Simulation summary

optB88-vdW run on LuAuSn in P63mc finished: V/N = 23.3 Å^3/atom [observed: LuAuSn (F-43m): volume 23.58 Å³/atom (diffraction)]
GGA-PBE run on PtPdSi2 in P21/m finished: V/N = 15.2 Å^3/atom
rev-vdW-DF2 run on ordered MoSSe0.75Te0.25 in No. 6 finished: theoretical E_gap = 0.66 eV
GGA-PBE run on ordered In0.5Ga0.5O, atomically thin sheet, parallel bilayer, O-on-O stacking (remark: doubtful) finished: ionisation energy = 7.37 eV